Q: What does MS2 give for cubic BaF2 in Fm-3m (remark: without LO-TO splitting)?
A: The highest Γ-point phonon frequency is 239 cm-1.
Experimentally, it has a highest zone-centre phonon of 240.9 cm⁻¹ (fluorite, single crystal, 300 K, Raman spectroscopy).